DFT results

## Ti2InC (P63/mmc), at 12 GPa
PBEsol results
remark: without LO-TO splitting
highest zone-center phonon: 699 cm-1

## PdCoSi₄ (P4/mmm, no. 123)
PET-OMat-S (machine-learned potential) results
remark: without LO-TO splitting
highest zone-center phonon: 365 cm-1

## InN
PBE+D3 results
remark: without LO-TO splitting
highest zone-center phonon: 551 cm-1
experimental value: InN (F-43m): highest zone-centre phonon 457 cm⁻¹ (film, Raman scattering)

## hexagonal-diamond Ge (P6₃/mmc, no. 194), [112̄0]–[0001] shear strain: +1.2%
GFN1-xTB (tight binding) results
remark: without LO-TO splitting
highest zone-center phonon: 232 cm-1
experimental value: unstrained Ge (4-layer polytype, P63/mmc): highest zone-centre phonon 299 cm⁻¹ (powder, Raman)

## cubic BaCl₂, -0.75% uniaxial deformation along [001]
PBE results
remark: without LO-TO splitting
highest zone-center phonon: 157 cm-1

## LaLuAl₂O₆ (R32, no. 155)
LDA results
remark: without LO-TO splitting
highest zone-center phonon: 782 cm-1

## TlCu₂Br₃ (Cmcm, no. 63)
MACE-MPA-0 (machine-learned potential) results
remark: without LO-TO splitting
highest zone-center phonon: 215 cm-1

## rocksalt NaI
PBEsol results
remark: without LO-TO splitting
highest zone-center phonon: 118 cm-1
experimental value: NaI (Fm-3m): highest zone-centre phonon 115 cm⁻¹ (film, far-infrared transmission)

## TiCoAgAl (P4mm, no. 99), -3.6% (001) biaxial strain, out-of-plane dimension fixed
EAM (force field) results
remark: doubtful: it relaxed to a cell whose proportions differ from the given one's by over 8%; without LO-TO splitting
highest zone-center phonon: 311 cm-1

## CoPt₇Ni₆ (C2/m, no. 12)
EAM (force field) results
remark: without LO-TO splitting
highest zone-center phonon: 245 cm-1

## Sc₂CN (R3̄m, no. 166)
LDA results
remark: without LO-TO splitting
highest zone-center phonon: 627 cm-1

## LiCd₂Al₂ (P4/nmm, no. 129)
PET-OMAD-S (machine-learned potential) results
remark: without LO-TO splitting
highest zone-center phonon: 326 cm-1

## Ba2TiTaO6 (Fm-3m)
MACE-MPA-0 (machine-learned potential) results
remark: without LO-TO splitting
highest zone-center phonon: 625 cm-1

## ZnCr₂O₄ (I4₁/amd, no. 141)
MACE-MPA-0 (machine-learned potential) results
remark: doubtful; without LO-TO splitting
highest zone-center phonon: 610 cm-1
experimental value: ZnCr2O4 (cubic spinel, Fd-3m): highest zone-centre phonon 688 cm⁻¹ (single crystal, 300 K, Raman scattering)

## Sc₅InN₆ (P3̄m1, no. 164)
PBEsol results
remark: without LO-TO splitting
highest zone-center phonon: 639 cm-1

## Ga₃PAs₂ (Imm2, no. 44)
PET-OMAD-S (machine-learned potential) results
remark: without LO-TO splitting
highest zone-center phonon: 351 cm-1